* CsLiMoSe<sub>4</sub> (#216): RPBE cell volume per atom 51.5 Å³ per atom
* dhcp Pd, initialized in the P63/mmc phase: PW91 cell volume per atom 15.3 Å³ per atom [experimental value: Pd (Fm-3m): volume 14.71 Å³/atom (diffraction)]